First-principles data

DFT-LDA predicts that Ba2Hf7Se16 (R-3) has a m_e* of 0.97 m₀.
DFT (PBEsol) gives NiPt (P-6m2) (+2.4% uniaxial strain along [0001]) an average lateral strain of -0.676 %.
PW91 predicts that indium nitride (InN) ((11-20)-plane biaxial strain: +1%, cell clamped out of plane) (remark: without LO-TO splitting) has an ω_max(Γ) of 514 1/cm. As measured, InN (F-43m) has a highest zone-centre phonon of 457 cm⁻¹ (film, Raman scattering).
PBE+U gives Tl2CoSiO4 (Pc) a maximum local spin moment of 2.700 μB.
PET-OMAD-S (machine-learned potential) predicts that α-Ti (P63/mmc) has an elastic stiffness coefficient c44 of 41.94 GPa, a Poisson's ratio (Hill) of 0.309, a longitudinal wave velocity of the polycrystalline aggregate of 6.020 km s⁻¹, a transverse acoustic velocity v_T in polycrystalline form of 3.167 km s⁻¹ and a Debye temperature derived from elastic moduli of 412.5 K. Experimentally, it has a C44 of 47 GPa (hcp, single crystal), a Poisson's ratio of 0.34 (>99% purity), a longitudinal speed of sound of 6.07 km/s (polycrystal, 295 K), a transverse speed of sound of 3182 m/s (293 K) and a Debye temperature of 430 K (approximate).
DFT (PBEsol) gives Zr3TiN4 (Pm-3m) an electronic DOS in a window of about ±0.2 eV centered on the Fermi energy of 0.386 states/eV per atom, a G_VRH of 164.1 GPa, a Young's modulus (Voigt–Reuss–Hill average) of 410.1 GPa, an elastic stiffness coefficient c11 of 579.8 GPa, an elastic stiffness coefficient c12 of 118.8 GPa and an elastic stiffness coefficient c44 of 130.4 GPa.
WC gives CuNiIr (Fmm2) an electronic DOS in a window of about ±0.2 eV centered on the Fermi energy of 1.329 states/eV per atom, a Fermi velocity averaged over the Fermi surface of 2.759 10⁵ m/s, an electron spin polarization in an energy window around E_F of -21.75 % and a maximum local spin moment of 0.520 μB.
DFT (PBE) predicts that Mn3RhN (Pm-3m) (at 3 GPa) (remark: without LO-TO splitting) has an ω_max(Γ) of 572 1/cm.
WC predicts that hexagonal diamond silicon (P6_3/mmc) has a total-energy difference E − E_R-3 of -109.4 meV per atom.
DFT (PBEsol) predicts that stannite-type CFTSe (biaxial ε_∥ = +0.5%, (001) plane) has an electronic DOS in a window of about ±0.4 eV centered on the Fermi energy of 0.412 states/eV per atom, a maximum local spin moment of 2.913 μB, a strain energy E_s of 0.249 meV per atom and a mean in-plane normal stress in the tension-positive convention of 0.343 GPa.
SCAN gives La2ScAlO6 (Fm-3m) a theoretical band gap E_g of 3.71 eV.
rev-vdW-DF2 predicts that Ta2Si4C5 (R-3m) has an electronic DOS in a window of about ±0.4 eV centered on the Fermi energy of 0.182 states/eV per atom.
LAK predicts that Al2BN3 (P3m1) has a m_e* of 0.37 m₀.
PET-OMat-S (machine-learned potential) predicts that Ni3Ag3Sn2 (P-4m2) has a G_VRH of 23.11 GPa and a Young's modulus (Voigt–Reuss–Hill average) of 64.94 GPa.
DFT (PBEsol) gives FeCoAs2 (Pmn21) (+2.4% biaxial strain in the (001) plane) (remark: doubtful) an electronic DOS in a window of about ±0.2 eV centered on the Fermi energy of 0.404 states/eV per atom and a strain energy E_s of 14.89 meV per atom.
r2SCAN+rVV10 predicts that WHfO4 (Cmmm) (biaxial ε_∥ = -1%, (001) plane) has an electronic DOS in a window of about ±0.2 eV centered on the Fermi energy of 0.746 states/eV per atom.
DFT (PBEsol) predicts that ordered ZnS0.5Se0.5 (P3m1) (uniaxial [0001] strain of -0.75%) has a lattice parameter a of 3.888 Å, a unit-cell edge length c of 6.332 Å, a crystallographic density D_x of 4.843 g/cm^3, an average nearest-neighbour interatomic distance of 2.348 Å, a minimum first-shell distance around Se of 2.410 Å and a longest Se bond length in the first coordination shell of 2.439 Å.
r2SCAN meta-GGA predicts that Al2ScYN4 (C2/m) (remark: doubtful) has a m_e* of 0.36 m₀.
DFT-LDA predicts that BiInGa2O6 (R3) has a m_e* of 0.43 m₀.
DFT (PBE) predicts that GaAl3O6 (Cm) (+2% biaxial strain in the (100) plane) (remark: doubtful) has a hole effective mass (harmonic mean over directions) of 3.944 m₀.
DFT (PBE) gives Ir2ZnC2 (I4/mmm) (on the lattice of Ir2ZnB2) an electronic DOS in a window of about ±0.2 eV centered on the Fermi energy of 0.369 states/eV per atom.
PBE+D3(BJ) predicts that ordered WSe1.75Te0.25 (P3m1) (biaxial ε_∥ = +1%, (0001) plane) has a hole effective mass (harmonic mean over directions) of 1.057 m₀, a strain energy E_s of 2.680 meV per atom and a mean in-plane normal stress in the tension-positive convention of 2.146 GPa.
DFT (PBEsol) predicts that Al4Ni3 (Cm) has an electronic DOS in a window of about ±0.2 eV centered on the Fermi energy of 0.333 states/eV per atom.
optB88-vdW gives Ir3LaGe2 (P6/mmm) an electronic DOS in a window of about ±0.2 eV centered on the Fermi energy of 0.362 states/eV per atom.